Computed values

| Compound | Space group | Case | Method | Remark | Work function Φ [eV] | measured |
|---|---|---|---|---|---|---|
| WVS4 | Pmmn | sheet, 2 layers | PBE+SOC | - | 5.9 | - |
| TaNbN2 (tantalum niobium nitride) | Imm2 | (1 0 0) surface plane, slab thickness = 7.2 Å | DFT (PBEsol) | - | 4.8 | - |
| Au3Cd2 intermetallic | C2/m | (0 0 1) surface plane, slab thickness = 4.7 Å | revPBE | - | 4.1 | - |
| YIn2N3 (yttrium indium nitride) | P-3m1 | (10-10) surface plane, slab thickness = 5.9 Å | DFT (PBE) | - | 4.9 | - |
| PTe2TiZr | C2/m | nanosheet, 1 layer thick | optB88-vdW | - | 5.1 | - |
| ZnIn2S4 | - | neutral In-on-Zn antisite in a sheet, 28-atom cell | PW91 | doubtful | 5.7 | - |
| TiTaC2 (titanium tantalum carbide) | R-3m | (10-10) surface plane, slab thickness = 5.4 Å | DFT (PBE) | - | 4.2 | - |
| arsenopyrite-type RuSbTe | P21/c | (001) surface, 12.1 Å film | DFT (r2SCAN) | - | 4.8 | - |
| pyrite-type ruthenia(1 1 0) surface | - | slab thickness = 5.1 Å | DFT (PBEsol) | - | 4.9 | RuO2 (P42/mnm): work function 4.9 eV |
| W2CoB2 (tungsten cobalt boride) | Immm | (1 0 0) surface plane, slab thickness = 4.7 Å | RPBE | - | 4.2 | - |
| Li2AgAl intermetallic | F-43m | (1 1 0) surface plane, slab thickness = 8.8 Å | DFT (PBE) | - | 3.9 | - |
| Al | - | (10-10) film, about 7 Å thick | MS2 | - | 4.2 | - |
| TiGe2 | - | (010) film, about 11 Å thick, with Al for the outermost Ge | DFT (PBEsol) | - | 4.5 | - |
| VS2 | P-3m1 | sheet, 2 layers | DFT-LDA | - | 5.8 | - |
| δ′-niobium(III) nitride(10-10) surface | - | slab thickness = 10.1 Å | WC | - | 3.8 | NbN (phase not stated): work function 3.92 eV |
| NaBi | - | (110) film, about 12 Å thick ({100} on the underlying cubic axes), with Li for the outermost Na | DFT-LDA | - | 4.2 | - |
| Ge2Si2TiV(1 1 0) surface | F222 | slab thickness = 4.2 Å | DFT (r2SCAN) | - | 4.6 | - |
| CoCu3 intermetallic | Pm-3m | (1 1 1) surface plane, slab thickness = 8.2 Å | DFT (PBEsol) | - | 5.0 | - |
| H2FeO2 | - | Ga substituting for Fe in a sheet, 1 in 7 | DFT (r2SCAN) | doubtful: two programs disagree under PBEsol | 1.6 | - |
| bct indium metal(1 0 0) surface | - | slab thickness = 13.4 Å | DFT-LDA | - | 4.2 | In (I4/mmm): work function 4.12 eV |
| TaSiC2 | R3m | (11-20) surface, 9.6 Å film | DFT (PBEsol) | - | 4.1 | - |
| rocksalt yttrium monobismuthide(0 0 1) surface | - | slab thickness = 19.0 Å | DFT (PBE) | - | 4.0 | - |
| Ru2IrAg intermetallic | Pmmm | (1 1 0) surface plane, slab thickness = 4.5 Å | DFT (PBE) | - | 5.0 | - |
| NiFe intermetallic | - | (101) thin film, approximately 10 Å thick, {111} in cubic notation, with manganese replacing the outermost iron | DFT (PBE) | - | 4.7 | - |
| alpha-Bi2Pd(0 0 1) surface | - | slab thickness = 11.2 Å | DFT (r2SCAN) | - | 4.2 | - |
| rutile-type iridium(IV) oxide(1 0 0) surface | - | slab thickness = 6.8 Å | BLYP | - | 6.0 | - |
| HfZrSi2 (hafnium zirconium silicide) | - | (010) thin film, about 11 Å thick, orientation given in the ordered crystal's axes, with titanium in place of the outermost zirconium | DFT (r2SCAN) | doubtful | 4.2 | - |
| Al4Ga2Se3Te3 | - | lead on the gallium site (next to 1 Al and 3 Se) in a sheet, 25% Pb doping | DFT-LDA | doubtful | 4.8 | - |
| Ti4C3N | R-3m | (11-20) surface, 4.5 Å film | DFT (PBEsol) | - | 3.9 | - |
| MoOSe(0 0 1) surface | P213 | slab thickness = 5.6 Å | DFT (PBEsol) | doubtful: the cells may differ in a second way, such as a distortion that only some of them made, so their differences needn't come from the stated change | 4.9 | - |
| HfVO4 (hafnium vanadium oxide) | Cmmm | (0 1 0) surface plane, slab thickness = 6.6 Å | DFT (PBEsol) | - | 5.0 | - |
| NaCl-type hafnium(IV) carbide(0 0 1) surface | - | slab thickness = 11.6 Å | rVV10 | - | 4.4 | HfC (Fm-3m): work function 4.63 eV |